C7BrF4N (Pna2_1, #33), at p = 4 GPa by HSE06+D3 -> volume 12 Å³ per atom [lab value: C7BrF4N (Pna21) at ambient pressure: volume = 14.34 Å³/atom (180 K, diffraction)]
Na3SiTe3 (C2/m, #12) by GGA-PBEsol -> mean distance from the Na site to its first shell of neighbours 3.496 Å
Sc4BiTe3 (Pmmm, #47), same cell size and shape as Sc4BiSe3 by GGA-PBEsol -> theoretical band gap 0.0 eV
VSe (Cmcm) by SCAN -> theoretical band gap 1.4 eV
lanthanum titanium trioxide (LaTiO3) (Imma, #74) by HSE -> volume 12 Å³ per atom [lab value: LaTiO3 (Pm-3m): volume = 12.05 Å³/atom (diffraction)]
BaTlO3 (Pm-3m, #221) by r²SCAN-L -> density of states within about 0.2 eV of the Fermi level 0.463 states/eV per atom
Pt2Al3 (P-3m1), -2.4% uniaxial strain along [0001] by DFT-LDA -> density of states within about 0.2 eV of the Fermi level 0.179 states/eV per atom, uniaxial stress, positive in tension -7.184 GPa
C12H10Cl2ZnN2O4 (P-1, #2), ε = +3% along [100], all other strain components zero by HSE06+D3 -> theoretical band gap 3.8 eV